DFT results

formula  space group  system  method  remark  result  experiment
InSc<sub>2</sub>YN  P4/mmm, no. 123  -  HSE06  -  DOS within ~0.2 eV of E<sub>F</sub> 0.404 states/eV per atom  -
MgTa2Zr  P4mm  -  LDA  -  average volume per atom 18.9 Å3/atom  -
KGeP  R3m, no. 160  -  r²SCAN  -  formation energy -0.38 eV/atom  -
Li<sub>2</sub>CsSeCl  I4mm, no. 107  -  HSE06  -  theoretical minimum direct band gap 4.218 eV  -
IrWTa<sub>2</sub>  Fm-3m, no. 225  -  AM05  -  DOS within ~0.2 eV of E<sub>F</sub> 0.688 states/eV per atom; mean Fermi velocity ⟨v<sub>F</sub>⟩ 4.619 10⁵ m/s  -
Ba<sub>2</sub>Te<sub>2</sub>SeS  P1, no. 1  biaxial ε<sub>∥</sub> = +1.2%, (001) plane  PBEsol  -  energy difference ΔE with respect to the unstrained lattice 1.585 meV/atom; half-trace of the in-plane stress tensor (compression negative) 0.615 GPa  -
In<sub>4</sub>TaHf  P4/mmm, no. 123  biaxial ε<sub>∥</sub> = -2%, (001) plane  r2SCAN-L  -  average volume per atom 21.9 Å3/atom  -
Zn<sub>3</sub>Hg<sub>4</sub>Se<sub>2</sub>Te<sub>5</sub>  R3m, no. 160  -  PET-OMAD-S (machine-learned potential)  -  elastic constant C<sub>44</sub> 13.68 GPa; Poisson's ratio from the Hill-averaged bulk and shear moduli 0.350; polycrystalline longitudinal sound velocity 3.049 km s⁻¹; aggregate shear-wave velocity V<sub>S</sub> 1.464 km s⁻¹; Debye temperature (elastic) 157.6 K  -
CdMgCa<sub>2</sub>O<sub>4</sub>  Cmmm, no. 65  -  r2SCAN+D3(BJ)-ATM  -  formation energy -2.65 eV/atom  -
Ni<sub>7</sub>Li  Fm-3m, no. 225  -  AM05  -  DOS within ~0.2 eV of E<sub>F</sub> 1.143 states/eV per atom; spin polarisation near the Fermi level -63.38 %; maximum local spin moment 0.550 μ_B  -
inverse perovskite SnCa<sub>3</sub>O  -  biaxial ε<sub>∥</sub> = +1.5%, (110) plane  r²SCAN  -  energy difference ΔE with respect to the unstrained lattice 4.487 meV/atom; half-trace of the in-plane stress tensor (compression negative) 2.084 GPa  -
ScMnCuPt  F-43m  -  PBEsol  -  lowest Γ-point phonon frequency excluding acoustic modes (imaginary reported as negative) 92.84 cm-1  -
Hf3Se  Cmcm  -  WC  -  DOS within ~0.2 eV of E<sub>F</sub> 0.629 states/eV per atom  -
Zn<sub>2</sub>Sn<sub>2</sub>S<sub>3</sub>Se  P3m1, no. 156  -  PET-OMat-S (machine-learned potential)  -  formation energy -0.47 eV/atom  -
GaCe<sub>3</sub>N  Pm-3m, no. 221  -  MS-PBEl  -  maximum local spin moment 0.663 μ_B  -
Mn3WB8  Fmmm  -  PBEsol+DMFT  -  theoretical band gap 0.00 eV  -
GaSrB<sub>2</sub>S<sub>3</sub>O<sub>3</sub>  P1, no. 1  -  LDA  doubtful: the cell and its end members may not have kept one structure  formation energy referenced to the R-3 phases of SrGaB<sub>2</sub>O<sub>6</sub> and SrGaB<sub>2</sub>S<sub>6</sub> -64.89 meV/atom  -
Ta<sub>2</sub>O<sub>5</sub>  Cmmm, no. 65  biaxially strained by +3.6% in the (100) plane, cell otherwise fixed  vdW-DF-cx  -  energy difference ΔE with respect to the unstrained lattice 59.42 meV/atom; half-trace of the in-plane stress tensor (compression negative) 17.54 GPa  -
WNbS<sub>4</sub>  P2/m, no. 10  -  PBEsol+DMFT  -  largest screened d-shell local moment in the paramagnetic phase 0.084 μ_B; largest instantaneous d-shell moment m<sub>inst</sub> 1.677 μ_B; quasiparticle mass enhancement 1.045  -
ZrTi<sub>4</sub>S<sub>5</sub>Se<sub>5</sub>  P3m1, no. 156  -  rVV10  without LO-TO splitting  highest-frequency Γ mode without LO–TO splitting 342 cm-1  -
rock-salt HfC  Fm-3m  -  PET-OMAD-S (machine-learned potential)  -  polycrystalline longitudinal sound velocity 5.841 km s⁻¹; aggregate shear-wave velocity V<sub>S</sub> 3.520 km s⁻¹; Debye temperature (elastic) 502.7 K  Debye temperature 461 K (NaCl type, 298 K, diffraction, X-ray Debye-Waller factors)
In<sub>3</sub>BN<sub>4</sub>  P-43m, no. 215  at a pressure of 9 GPa  r²SCAN  -  a-axis lattice constant 4.570 Å; volumetric mass density 7.154 g cm⁻³; average nearest-neighbor distance ⟨d<sub>NN</sub>⟩ 1.807 Å; shortest B–neighbor distance in the first coordination shell 1.615 Å; longest B bond length in the first coordination shell 1.615 Å; volume change -4.510 %  -
ordered PtTa<sub>0.75</sub>Nb<sub>0.25</sub>  I4/mmm, no. 139  at the lattice parameters of Pt<sub>4</sub>NbV<sub>3</sub>  HSE06  -  theoretical band gap 0.00 eV  -
ZnGeTe<sub>2</sub>  R3m, no. 160  -  LDA  -  effective mass of electrons 0.19 m_e  -
ZrSiC2  P3m1  at 10 GPa  revTPSS  -  average volume per atom 12.6 Å3/atom  -
Ca2GeSiN4  I-4  -  r²SCAN  -  formation energy -1.11 eV/atom  -
rock-salt SnSe  Fm-3m  -3% uniaxial strain along [111]  LDA  -  energy difference ΔE with respect to the unstrained lattice 3.775 meV/atom; uniaxial tensile stress (negative in compression) -1.508 GPa  -
Co<sub>4</sub>Rh<sub>5</sub>Ir  Cmmm, no. 65  -  RPA@PBEsol  not the ground state; doubtful: it includes the strain energy of another functional's geometry  formation energy 0.06 eV/atom  -
ordered TiS<sub>1.5</sub>Te<sub>0.5</sub>  Pmn2<sub>1</sub>, no. 31  -  rVV10  -  formation energy -1.25 eV/atom  -
tetragonal Ag1 As1 Cu2 Te4  I-42m, tetragonal  biaxial ε_∥ = -1.6%, (001) plane  r²SCAN  -  lowest Γ-point phonon frequency excluding acoustic modes (imaginary reported as negative) 37.50 cm-1  -
NiAg<sub>2</sub>Si  P6<sub>3</sub>/mmc, no. 194  -  HSE06  -  theoretical band gap 0.00 eV  -
scheelite-type VLuO<sub>4</sub>  -  biaxial ε<sub>∥</sub> = +0.5%, (110) plane  PBEsol  without LO-TO splitting  highest-frequency Γ mode without LO–TO splitting 827 cm-1  unstrained VLuO4 (I41/a): highest zone-centre phonon 830 cm⁻¹ (Raman)